Compound; Symmetry; Case; Functional; Remark; Result; expt.
cotunnite-type calcium hydride; Pnma; -; optB86b-vdW; -; computed smallest direct gap 3.77 eV; -
monoclinic strontium chromate; P21/c; -; HSE06+D3; -; mean atomic volume 14.0 Å^3/atom; volume 14.26 Å³/atom (diffraction)
orthorhombic BiCu3O2(SeO3)2Cl; Pmmn; -; r2SCANh; -; ΔH_f -0.96 eV per atom; -
B2 RhGa; -; -; MS2; -; mean atomic volume 13.4 Å^3/atom; volume 13.55 Å³/atom (diffraction)
zincblende indium antimonide; F-43m; -; SCAN; -; TO phonon frequency at Γ 174 1/cm; zone-centre TO phonon 22.9 meV, or 185 cm⁻¹ (zinc blende, single crystal, 300 K)
rhombohedral samarium; -; -; r2SCAN0; 4f moments left out; local spin moment on Sm 0.35 Bohr magnetons; ordered moment 0.1 μB (rhombohedral, for Sm)
trigonal manganese(II) bromide; P-3m1; -; r2SCANh; -; "unit cell dimension a 3.876 Å; lattice parameter c 6.514 Å"; a = 3.869 Å (CdI2 type)
CaZn2P2; P-3m1; on the r2SCAN structure; G0W0@PBE; -; computed energy band gap 1.63 eV; -